First-principles data

Calculations on ordered Hf0.25Zr0.75O2 (P-4m2, No. 115) with HSE06@PBE yield a calculated band gap of 6.16 eV. Calculations on Co3Te4 (Fd-3m) (+3% biaxial strain in the (001) plane) with PBEsol yield a calculated band gap of 0.00 eV. With PBEsol+U, we obtain for VRuO4 (Cmmm, No. 65) (-1% biaxial strain parallel to (001)) a calculated band gap of 0.00 eV. When PtGe (Pnma) is measured, the band gap is 0 eV (a metal, no gap). Calculations on PtGe (F-43m) with vdW-DF-cx yield a calculated band gap of 0.00 eV. Calculations on Mg2Cd2Se3Te (Cm, No. 8) with HSE06@PBE yield a calculated band gap of 1.73 eV. Calculations on ordered Ga0.75Al0.25P (Amm2, No. 38) with GW (G0W0@PBE) yield a calculated band gap of 2.19 eV. With r²SCAN, we obtain for Ti2HfMoC4 (C2/m) (+1.2% uniaxial strain along [010]) a calculated band gap of 0.00 eV. Calculations on Ge5Si2C (P3m1, No. 156) with GFN1-xTB (tight binding) yield a calculated band gap of 0.00 eV.